Calculated properties

| Crystal | Symmetry | System | Theory | Remark | Result | experiment |
|---|---|---|---|---|---|---|
| Pt5Li3 | P-6m2, hexagonal | - | r2SCAN+rVV10 | - | density 14.80 g/cm³; cohesive energy 4.87 eV/atom; states at Fermi level 0.361 per eV per atom | - |
| NiGeO3 | R-3, rhombohedral | (0001) surface plane | r2SCAN+U | - | surface energy 1.1 J/m2 | - |
| TaNi2Te2 | Pnma | - | r2SCAN+rVV10 | - | volume 20 Å³/atom | volume 19.68 Å³/atom (diffraction) |
| Zn7Ir22Nb7 | C2/m, monoclinic | - | r²SCAN | - | density 16.78 g/cm³; energy above competing phases 60 meV/atom; cohesive energy 6.41 eV/atom; states at Fermi level 0.36 per eV per atom | - |
| LiAgSiS3 | C2221 | - | r2SCAN+rVV10 | - | shear modulus 16 GPa; Young's modulus 43 GPa | - |
| AgPN2 | I-42d, tetragonal | Pd atom occupying an Ag lattice site (Pd_Ag) | the study of a defect (r2SCAN, against HSE06's band edges) | - | defect's formation energy in mid-gap, under the growth that favours it 1.11 eV | - |
| strontium peroxide | C2/c, monoclinic | - | r²SCAN | - | formation energy -2.1 eV/atom | SrO2 (I4/mmm): formation enthalpy -153.6 kcal/mol (298 K) |
| Ti3N4 | P63/m | interstitial He | r²SCAN | in a cell of 28 atoms | binding energy of one added He atom -0.05 eV; volume that one added He atom takes up 4.0 Å³ | - |
| Ru3SrKAs3 | P4/nmm, tetragonal | - | r2SCAN+rVV10 | - | volume 21 Å³/atom | - |
| HgZnSn2P4 | I-42m | - | DD-r2SCANH with spin-orbit coupling | - | excess of the least direct gap over the band gap by DD-r2SCANH 0.00 eV | - |
| ZrY3O6 | R-3, rhombohedral | - | HSE | - | calculated band gap 0.5 eV | - |
| Cu24As7PoS31Br | Cm, monoclinic | - | r2SCANh | - | formation energy -0.3 eV/atom | - |
| Y7CaSi8Te24 | P312, trigonal | - | RPBE | on (0001) | double layer's capacitance in RPBE 11.3 μF/cm²; potential of zero charge in RPBE 0.89 V | - |
| ScY3O6 | R-3, rhombohedral | - | r²SCAN | - | hole self-trapping energy 0.48 eV; depth of the self-trapped hole's level 1.46 eV | - |
| CoTi2Si2 | C2/m, monoclinic | - | r²SCAN | - | density 5.08 g/cm³; energy above competing phases 22 meV/atom; cohesive energy 5.43 eV/atom; states at Fermi level 0.47 per eV per atom | - |
| TaBiCaSrO6 | R3, rhombohedral | - | derived from HSE06, and from the study of self-trapping (r2SCAN, with the carrier's self-interaction removed), with any spin-orbit correction | - | calculated band gap, with any spin-orbit shift, less the depth of the self-trapped hole's level 1.84 eV | - |